PET-OMat-S+D3(BJ) (machine-learned potential) gives In3Ga5Te3Se5 [P3m1] (+1.5% biaxial strain in the (0001) plane) a volume of 28.8 Å³/atom. revPBE predicts that In2AlSbAs2 [P3m1] has a volume of 30.7 Å³/atom. rigid-ion Morse (force field) predicts that MgZnO2 [P4/mmm] (+1.5% uniaxial strain along [110]) has a volume of 9.4 Å³/atom. DFT (LDA) gives Bi2Te [P-3m1] (-0.75% biaxial strain in the (0001) plane) a volume of 32.8 Å³/atom. DFT (PBE) gives rock-salt NbC [Fm-3m] (+1.6% biaxial strain in the (001) plane) a volume of 11.6 Å³/atom. In the lab, unstrained NbC (Fm-3m) shows a volume of 11.16 Å³/atom (diffraction). DFT (PBEsol) gives SrCdBiF [P4/nmm] a volume of 23.8 Å³/atom. DFT (r2SCAN) gives RuCo3Si8 [R-3m] (at 7.5 GPa) a volume of 12.6 Å³/atom. DFT (PBEsol) predicts that YInTaNbO8 [P2] has a volume of 12.3 Å³/atom. DFT (PBE) gives SnSTe [F-43m] a volume of 29.7 Å³/atom. MACE-MPA-0 (machine-learned potential) gives O3-type NaCrS2 [R-3m] (-2% biaxial strain in the (0001) plane) a volume of 17.8 Å³/atom. Experiment gives unstrained NaCrS2 (R-3m) a volume of 17.67 Å³/atom (4 K, diffraction). PBE+U gives Pr2Mn3Sb3O14 [C2/m] a volume of 12.9 Å³/atom. DFT (PBEsol) predicts that ScInYGaN4 [P2/m] has a volume of 12.1 Å³/atom. PET-MAD-S 1.6 (machine-learned potential) gives Zr3Si3N8 [Pm] a volume of 13.6 Å³/atom. GFN1-xTB (tight binding) predicts that 15R-SiC [R3m] has a volume of 11.3 Å³/atom. Measurements on SiC (P3m1) find a volume of 10.34 Å³/atom (diffraction). rev-vdW-DF2 predicts that InAgO [Pma2] has a volume of 19.1 Å³/atom. MACE-MPA-0+D3(BJ) (machine-learned potential) gives lithium iodide [Fm-3m] (-3% biaxial strain in the (001) plane) a volume of 24.5 Å³/atom. Experiment gives unstrained LiI (Fm-3m) a volume of 27.00 Å³/atom (diffraction). DFT (PBEsol) gives In2AlNSb2 [Cm] a volume of 24.9 Å³/atom. DFT (PBEsol) gives LaRu4P12 [Im-3] a volume of 15.3 Å³/atom. DFT (PBE) gives monoclinic sodium carbonate (+3% biaxial strain in the (010) plane) a volume of 12.5 Å³/atom. As measured, unstrained Na2CO3 (C2/m) has a volume of 11.56 Å³/atom (295 K, diffraction). r²SCAN+rVV10 gives 2H-molybdenum ditelluride [P6_3/mmc] a volume of 25.8 Å³/atom. As measured, it has a volume of 24.96 Å³/atom (diffraction). MACE-MPA-0 (machine-learned potential) predicts that ScInGa2O6 [R3] (at 3 GPa) has a volume of 11.0 Å³/atom. DFT (PBEsol) gives MgCdZn2S4 [P3m1] (-2% biaxial strain in the (0001) plane) a volume of 20.8 Å³/atom. MACE-MPA-0 (machine-learned potential) gives SnC7 [P-43m] a volume of 7.7 Å³/atom. DFT (PBEsol) predicts that L10 iron palladium (at 2.5 GPa) has a volume of 13.0 Å³/atom.